Simulation summary

r²SCAN predicts that CuErO4Zn2 (P-3m1, No. 164) has a shear modulus of 41 GPa and a Young's modulus of 112 GPa.
r²SCAN predicts that a neutral Cu vacancy in U2CuAu3 (Fmmm) has a change of the net moment by a vacancy of 0.47 μB.
TDDFT on the F centre (PBE0, in an embedded cluster) predicts that lithium fluoride (P63/mmc, No. 194) has a mean energy of the F centre's absorption band by TDDFT of 5.34 eV, a photon energy of the lowest part of the F centre's band by TDDFT of 5.22 eV and a splitting of the F centre's band by TDDFT of 0.18 eV.
r2SCAN+rVV10 predicts that Br2Cl2Hg2Zn (C2, No. 5) has a bulk modulus of 20 GPa.
r²SCAN gives Mn2Si8VW (Pmmm, No. 47) a largest atomic moment of 1.09 μB, a magnetisation of 0.00 T, a size of the spin polarisation at Fermi level of 30 % and a lead of parallel spins over the best other order of -13 meV per magnetic atom.
r²SCAN predicts that yttrium metaborate (P21, No. 4) has a formation energy of -2.94 eV/atom.
In the lab, GeO2 (P42/mnm) shows a volume of 9.21 Å³/atom (diffraction). r²SCAN predicts that germanium dioxide (Pbcn, No. 60) has a volume of 9.2 Å³/atom.
r2SCAN+rVV10 gives GaISe8Ti4 (R3m, No. 160) a formation energy of -1.08 eV/atom.
r²SCAN predicts that LaAsO4 (I41/a) has a net magnetic moment of 0.00 μB/atom.
r2SCAN+rVV10 predicts that Fe2Ru8Si3Sn2Ti5 (R-3m, No. 166) has a bulk modulus of 234 GPa.
r2SCAN+rVV10 predicts that AlF4H2NaSr (P321, No. 150) has a volume of 11.9 Å³/atom.
r²SCAN predicts that Li2Co12Ni7 (P-3m1) (remark: the magnetic order is undecided) has a net magnetic moment of 1.22 μB/atom.
r²SCAN predicts that CoFeMnTi (F-43m, No. 216) has a density of 7.22 g/cm³, an energy above competing phases of 111 meV/atom, a cohesive energy of 4.49 eV/atom and a states at Fermi level of 0.79 per eV per atom.
In the lab, Sn (I41/amd) shows a shear modulus of 19 GPa (single crystal). In the lab, Sn (body-centred tetragonal, I41/amd) shows a Young's modulus of 55 GPa. r2SCAN+rVV10 gives Sn (P43212) a shear modulus of 28 GPa and a Young's modulus of 68 GPa.
HSE predicts that lutetium(III) telluride (C2/m, No. 12) has a calculated least direct gap of 1.94 eV and a calculated band gap with spin-orbit coupling of 0.99 eV.
r²SCAN gives O8Pb2Ti3 (Pbam, No. 55) a mean surface energy of the equilibrium shape of 0.45 J/m², a share of the equilibrium shape on its main form of face of 39 %, a flatness of the equilibrium shape of 1.28, an elongation of the equilibrium shape of 1.45, a sphericity of the equilibrium shape of 0.89 and a formation energy of a 5 nm particle of -2.597 eV per atom.
r²SCAN predicts that the (010) surface of IrGe (Pnma) has a work function of 4.82 eV.
In the lab, BiNSr3 (Pm-3m) shows a band gap of 0.89 eV (powder, diffuse reflectance). HSE gives antiperovskite BiNSr3 a calculated band gap of 0.92 eV.
r²SCAN gives the (01-18) facet of CHf3O (R3m, No. 160) a surface energy of 1.90 J/m2.
r2SCAN+rVV10 predicts that Cs2Ge16Li4P24Si8Sr (P4/m, No. 83) has a net magnetic moment of 0.00 μB/atom.
r²SCAN predicts that Al2As2Sr (P21/c, No. 14) has a volume of 24.5 Å³/atom.
r2SCAN+rVV10 gives CsRh14Te2 (P4/mmm, No. 123) a formation energy of -0.13 eV/atom.
r2SCAN+rVV10 predicts that NaS6ScZr2 (P-31m, No. 162) has a density of 3.09 g/cm³, an energy above competing phases of 16 meV/atom and a cohesive energy of 5.45 eV/atom.
r²SCAN predicts that LaNaO4Si (Pnma, No. 62) has a formation energy of -3.17 eV/atom.